PET-OMat-S (machine-learned potential) run on CaF2 in #136 finished: mean atomic volume = 16.5 Å^3/atom; vs experimental value: CaF2 (Fm-3m): volume = 13.50 Å³/atom (100 K, diffraction)
AM05 run on CdCN2 in R-3m finished: mean atomic volume = 13.3 Å^3/atom; vs experimental value: volume = 13.10 Å³/atom (diffraction)
PBEsol run on Ti2RuNiAl2 in P-6m2 finished: mean atomic volume = 14.1 Å^3/atom
r2SCAN run on MgTiF6 in #12 finished: mean atomic volume = 14.2 Å^3/atom